Computed values

Task: estimate the r2SCAN+rVV10 result for β-InSe (P63/mmc).
Answer: dν/dP of the highest-wavenumber mode 4.8 cm-1/GPa, mode Grüneisen parameter of the highest-frequency phonon 0.54, lowest mode Grüneisen constant from 50 cm-1 upwards 0.37 and K 26 GPa
In the lab, InSe (3-layer polytype, R3m) shows a bulk modulus of 24 GPa (single crystal, single-crystal X-ray diffraction under pressure).

Task: estimate the DFT-r2SCAN result for Cr4 In1 Ni1 Se8 (F4̄3m, no. 216).
Answer: dν/dP of the highest-wavenumber mode 5.1 cm-1/GPa, mode Grüneisen parameter of the highest-frequency phonon 1.30, lowest mode Grüneisen constant from 50 cm-1 upwards -0.1 and K 73 GPa

Task: estimate the DFT-r2SCAN result for Be1 Te1 (F4̄3m, no. 216).
Answer: dν/dP of the highest-wavenumber mode 10.9 cm-1/GPa, mode Grüneisen parameter of the highest-frequency phonon 1.42, lowest mode Grüneisen constant from 50 cm-1 upwards 1.42 and K 59 GPa
Experimentally, Be1 Te1 (F-43m) has a bulk modulus of 66.8 GPa (zinc blende (B3), powder, 300 K).

Q: What does r2SCAN+U give for ErMnO3 (Pnma)?
A: The dν/dP of the highest-wavenumber mode is 4.4 cm-1/GPa, the mode Grüneisen parameter of the highest-frequency phonon is 1.26, the lowest mode Grüneisen constant from 50 cm-1 upwards is 0.65 and the K is 180 GPa.

Task: estimate the DFT-r2SCAN result for N5 Ta4 (I4/m, no. 87).
Answer: dν/dP of the highest-wavenumber mode 3.9 cm-1/GPa, mode Grüneisen parameter of the highest-frequency phonon 1.73, lowest mode Grüneisen constant from 50 cm-1 upwards -0.05 and K 311 GPa

Task: estimate the DFT-r2SCAN result for Ge1 Mn1 Rh1 (P6̄2m, no. 189).
Answer: dν/dP of the highest-wavenumber mode 3.8 cm-1/GPa, mode Grüneisen parameter of the highest-frequency phonon 2.13, lowest mode Grüneisen constant from 50 cm-1 upwards -0.3 and K 159 GPa

Q: What does r2SCAN+U give for Co1 Cs2 O4 Si1 (Cmc2₁, no. 36)?
A: The dν/dP of the highest-wavenumber mode is 5.7 cm-1/GPa, the mode Grüneisen parameter of the highest-frequency phonon is 0.22, the lowest mode Grüneisen constant from 50 cm-1 upwards is 0.1 and the K is 38 GPa.

Q: What does DFT-r2SCAN give for O12 Sc6 Te1 (R3̄, no. 148)?
A: The dν/dP of the highest-wavenumber mode is 5.3 cm-1/GPa, the mode Grüneisen parameter of the highest-frequency phonon is 1.26, the lowest mode Grüneisen constant from 50 cm-1 upwards is 0.8 and the K is 178 GPa.

Q: What does r2SCAN+rVV10 give for chalcopyrite CuAlTe₂?
A: The dν/dP of the highest-wavenumber mode is 6.5 cm-1/GPa, the mode Grüneisen parameter of the highest-frequency phonon is 1.18, the lowest mode Grüneisen constant from 50 cm-1 upwards is -1.2 and the K is 59 GPa.

Task: estimate the DFT-r2SCAN result for As1 Cu1 F7 (Imma, no. 74).
Answer: dν/dP of the highest-wavenumber mode 0.3 cm-1/GPa, mode Grüneisen parameter of the highest-frequency phonon 0.00 and K 9.9 GPa

Task: estimate the DFT-r2SCAN result for Cu3V2O8 (P21/c).
Answer: dν/dP of the highest-wavenumber mode -1.3 cm-1/GPa, mode Grüneisen parameter of the highest-frequency phonon -0.08, lowest mode Grüneisen constant from 50 cm-1 upwards -0.3 and K 58 GPa
In the lab, Cu3V2O8 (phase not stated) shows a bulk modulus of 52 GPa.

Q: What does DFT-r2SCAN give for Heusler Co₂ZrSn (Fm3̄m, no. 225)?
A: The dν/dP of the highest-wavenumber mode is 2.6 cm-1/GPa, the mode Grüneisen parameter of the highest-frequency phonon is 1.97, the lowest mode Grüneisen constant from 50 cm-1 upwards is 1.89 and the K is 161 GPa.

Q: What does DFT-r2SCAN give for In2 Mg1 Ti1 (P4/mmm, no. 123)?
A: The dν/dP of the highest-wavenumber mode is 5.9 cm-1/GPa, the mode Grüneisen parameter of the highest-frequency phonon is 1.70, the lowest mode Grüneisen constant from 50 cm-1 upwards is 1.6 and the K is 73 GPa.

Task: estimate the r2SCAN+U result for Mg2 O8 V3 (C2/m, no. 12).
Answer: dν/dP of the highest-wavenumber mode 5.2 cm-1/GPa, mode Grüneisen parameter of the highest-frequency phonon 1.04, lowest mode Grüneisen constant from 50 cm-1 upwards 0.3 and K 145 GPa

Task: estimate the DFT-r2SCAN result for Li1 Pd1 (P6̄m2, no. 187).
Answer: dν/dP of the highest-wavenumber mode 10.7 cm-1/GPa, mode Grüneisen parameter of the highest-frequency phonon 2.29, lowest mode Grüneisen constant from 50 cm-1 upwards 1.67 and K 85 GPa

Task: estimate the DFT-r2SCAN result for β-Au₂CuAl.
Answer: dν/dP of the highest-wavenumber mode 4.0 cm-1/GPa, mode Grüneisen parameter of the highest-frequency phonon 2.79, lowest mode Grüneisen constant from 50 cm-1 upwards 2.79 and K 154 GPa

Task: estimate the DFT-r2SCAN result for orthorhombic Gd₂TiO₅.
Answer: dν/dP of the highest-wavenumber mode 4.1 cm-1/GPa, mode Grüneisen parameter of the highest-frequency phonon 0.67, lowest mode Grüneisen constant from 50 cm-1 upwards -1.3 and K 141 GPa

Task: estimate the DFT-r2SCAN result for thenardite-type Cd₂SiO₄.
Answer: dν/dP of the highest-wavenumber mode 5.7 cm-1/GPa, mode Grüneisen parameter of the highest-frequency phonon 0.75, lowest mode Grüneisen constant from 50 cm-1 upwards -0.7 and K 123 GPa
In the lab, Cd2SiO4 (Fddd) shows a bulk modulus of 119.5 GPa (thenardite structure, high-pressure structure refinement).

Task: estimate the DFT-r2SCAN result for Ba3 O8 P2 (R3̄m, no. 166).
Answer: dν/dP of the highest-wavenumber mode 4.7 cm-1/GPa, mode Grüneisen parameter of the highest-frequency phonon 0.36, lowest mode Grüneisen constant from 50 cm-1 upwards 0.17 and K 80 GPa

Q: What does DFT-r2SCAN give for B6 Br1 K3 O10 (R3m, no. 160)?
A: The dν/dP of the highest-wavenumber mode is 5.4 cm-1/GPa, the mode Grüneisen parameter of the highest-frequency phonon is 0.21, the lowest mode Grüneisen constant from 50 cm-1 upwards is 0.0 and the K is 55 GPa.

Task: estimate the DFT-r2SCAN result for Co3 Ga2 Ge1 (Cmmm, no. 65).
Answer: dν/dP of the highest-wavenumber mode 3.2 cm-1/GPa, mode Grüneisen parameter of the highest-frequency phonon 2.23, lowest mode Grüneisen constant from 50 cm-1 upwards 1.2 and K 186 GPa

Q: What does r2SCAN+rVV10 give for ordered Cs₀.₅Li₀.₅Cl (C2/c, no. 15)?
A: The dν/dP of the highest-wavenumber mode is 25.7 cm-1/GPa, the mode Grüneisen parameter of the highest-frequency phonon is 1.02, the lowest mode Grüneisen constant from 50 cm-1 upwards is 0.5 and the K is 17 GPa.

Task: estimate the DFT-r2SCAN result for Ca1 Ge1 O5 Zr1 (P1̄, no. 2).
Answer: dν/dP of the highest-wavenumber mode 4.9 cm-1/GPa, mode Grüneisen parameter of the highest-frequency phonon 0.59, lowest mode Grüneisen constant from 50 cm-1 upwards -0.72 and K 104 GPa

Task: estimate the DFT-r2SCAN result for YSiF7 (P21).
Answer: dν/dP of the highest-wavenumber mode 5.2 cm-1/GPa, mode Grüneisen parameter of the highest-frequency phonon 0.47 and K 67 GPa